{"formula": "Ta3NbO10", "sg": "Pmm2", "case": "(100) plane strained biaxially by -1%", "xc": "DFT-PBE", "volume [Å³ per atom]": 12.5}
{"formula": "Zn2Cl3Br", "sg": "P-6m2", "xc": "PET-OMAD-S+D3(BJ) (machine-learned potential)", "ΔHf [eV per atom]": -0.91}
{"formula": "HfSiO4", "sg": "F-43m", "case": "-3.6% uniaxial strain along [111]", "xc": "HSE06@PBE", "calculated Eg (direct) [eV]": 6.355}
{"formula": "Sb2Pb2O7", "sg": "Fd-3m", "case": "+2% uniaxial strain along [110]", "expt.": "unstrained Sb2Pb2O7 (Fd-3m): volume = 12.78 Å³/atom (diffraction)", "xc": "DFT-PBE", "volume [Å³ per atom]": 14.7}
{"formula": "hcp Cd", "case": "(0001) plane strained biaxially by -4.5%", "expt.": "unstrained Cd (hcp, P63/mmc): a = 2.98, c = 5.62 Å (298 K), density = 8650 kg/m³ (293 K)", "xc": "DFT-PBEsol", "a-axis lattice constant [Å]": 2.795, "cell parameter along the c axis [Å]": 5.845, "density [g/cm^3]": 9.443, "average nearest-neighbor distance [Å]": 2.795, "smallest first-neighbour distance of cadmium [Å]": 2.795}
{"formula": "GdCoSb", "sg": "Pnma", "xc": "PBE+U", "a-axis lattice constant [Å]": 7.316, "b-axis lattice constant [Å]": 4.503, "cell parameter along the c axis [Å]": 7.556}
{"formula": "In2NBr", "sg": "R3m", "xc": "PBE+D3(BJ)", "ΔHf [eV per atom]": -0.09}
{"formula": "ZrSi2O6", "sg": "C222", "xc": "DFT-PBE", "a-axis lattice constant [Å]": 5.211, "b-axis lattice constant [Å]": 9.974, "cell parameter along the c axis [Å]": 6.042, "density [g/cm^3]": 2.574, "average nearest-neighbor distance [Å]": 1.667, "smallest first-neighbour distance of silicon [Å]": 1.627}
{"formula": "wurtzite AlN", "sg": "P63mc", "expt.": "AlN (F-43m): highest zone-centre phonon = 646 cm⁻¹ (film, infrared spectroscopic ellipsometry)", "xc": "PET-MAD-S 1.6 (machine-learned potential)", "remark": "without LO-TO splitting", "highest Γ-point phonon frequency [cm⁻¹]": 732}
{"formula": "ZrRuN2", "sg": "R-3m", "xc": "DFT-PBE", "volume [Å³ per atom]": 10.7}
{"formula": "MgCd2ZnO4", "sg": "Pm", "case": "sheared by +3.6% between the [100] and [010] axes", "xc": "DFT-r2SCAN", "elastic strain energy [meV/atom]": 1.590, "shearing stress (τ) [GPa]": 1.010}
{"formula": "Al3Ga2N3Sb2", "sg": "R3m", "xc": "DFT (LDA)", "volume [Å³ per atom]": 16.2}
{"formula": "ScTaO4", "sg": "Cmmm", "case": "constrained to the VTaO4 lattice", "xc": "DFT-PBEsol", "calculated Eg (direct) [eV]": 2.552}
{"formula": "cubic SrTiO3", "case": "(001) in-plane biaxial strain of +2%, no out-of-plane cell relaxation", "xc": "rigid-ion Morse (force field)", "elastic strain energy [meV/atom]": 10.69, "⟨σ∥⟩ (tension positive) [GPa]": 6.713}
{"formula": "MgZn3S4", "sg": "P3m1", "case": "(0001) plane strained biaxially by +0.75%", "xc": "DFT-PBEsol", "volume [Å³ per atom]": 20.2}
{"formula": "Ga4AlSb5", "sg": "I-4m2", "xc": "DFT (LDA)", "stiffness matrix element C13 [GPa]": 40.03, "stiffness matrix element C33 [GPa]": 88.08, "stiffness matrix element C44 [GPa]": 42.59, "ν_VRH": 0.247, "HV (empirical estimate) [GPa]": 5.148, "longitudinal wave velocity of the polycrystalline aggregate [km/s]": 4.319}
{"formula": "RuFeCTe", "case": "freestanding sheet", "xc": "DFT-PBEsol", "a-axis lattice constant [Å]": 2.925, "b-axis lattice constant [Å]": 5.207, "average nearest-neighbor distance [Å]": 2.166, "vertical distance between the top and bottom atoms [Å]": 5.817}
{"formula": "PbCdS2", "sg": "P3m1", "case": "constrained to the PbCdSe2 lattice", "xc": "DFT-HSE06", "calculated Eg (direct) [eV]": 2.359}
{"formula": "HfV2Si2", "sg": "Pbcm", "xc": "DFT-PBE", "ΔHf [eV per atom]": -0.54}
{"formula": "GeSb2Se2Te2", "case": "freestanding sheet, +1.5% uniaxial strain along the shortest lattice vector", "xc": "DFT-HSE06", "remark": "doubtful: the step to a band edge, which was taken from another method's bands, may not hold here", "CBM depth below vacuum [eV]": 5.03}
{"formula": "Mn2PCl", "sg": "R-3m", "case": "external pressure of 4.5 GPa", "xc": "DFT-PBE", "net spin moment [μ_B/atom]": 0.00}
{"formula": "RbNaH2O2", "sg": "Pm", "case": "uniaxially strained by -1% along [001]", "xc": "DFT-PBEsol", "volume [Å³ per atom]": 15.6}
{"formula": "Ba2YNbO6", "sg": "Fm-3m", "case": "(111) plane strained biaxially by -0.5%", "expt.": "unstrained Ba2YNbO6 (Fm-3m): highest zone-centre phonon = 806 cm⁻¹ (powder, Raman)", "xc": "PET-MAD-S 1.6+D3(BJ) (machine-learned potential)", "remark": "without LO-TO splitting", "highest Γ-point phonon frequency [cm⁻¹]": 802}
{"formula": "ScInO3", "sg": "R-3c", "xc": "DFT-PBE", "volume [Å³ per atom]": 12.7}
{"formula": "B2 MgAg", "sg": "Pm-3m", "case": "at 6 GPa", "expt.": "MgAg (Pm-3m) at ambient pressure: band gap = 0 eV (metallic, no gap)", "xc": "DFT-PBE", "calculated band gap [eV]": 0.00}
{"formula": "HfZrRuN3", "sg": "P2_1/m", "xc": "DFT-PBE", "⟨d⟩ from the Ru site to its 6 NNs [Å]": 2.288}
{"formula": "PtPdGe2", "sg": "P2_1/m", "case": "uniaxially strained by -1.5% along [010]", "xc": "DFT-PBEsol", "a-axis lattice constant [Å]": 5.771, "b-axis lattice constant [Å]": 3.590, "cell parameter along the c axis [Å]": 6.165, "density [g/cm^3]": 11.62, "average nearest-neighbor distance [Å]": 2.489, "smallest first-neighbour distance of palladium [Å]": 2.483}
{"formula": "KSnSb", "sg": "P6_3mc", "expt.": "band gap = 0.54 eV (powder, diffuse reflectance)", "xc": "HSE06@PBE", "calculated band gap [eV]": 0.52}
{"formula": "La5AlO9", "sg": "P3m1", "xc": "DFT-PBE", "remark": "doubtful", "hole effective mass (harmonic mean over directions) [mₑ]": 8.210}
{"formula": "In3AlGa2P6", "sg": "P31m", "xc": "PBE+D4", "ΔHf [eV per atom]": -0.31}
{"formula": "HfSi3O8", "sg": "Immm", "xc": "DFT-r2SCAN", "calculated Eg (direct) [eV]": 4.248}
{"formula": "InAuSb2", "sg": "P-4m2", "case": "constrained to the InGaSb2 lattice", "xc": "PET-MAD-S 1.6 (machine-learned potential)", "Voigt–Reuss–Hill shear modulus [GPa]": 3.08, "isotropic Young's modulus in the Voigt–Reuss–Hill (VRH) scheme [GPa]": 9.05, "stiffness matrix element C11 [GPa]": 57.48, "stiffness matrix element C12 [GPa]": 42.55, "stiffness matrix element C13 [GPa]": 50.06, "stiffness matrix element C33 [GPa]": 50.74}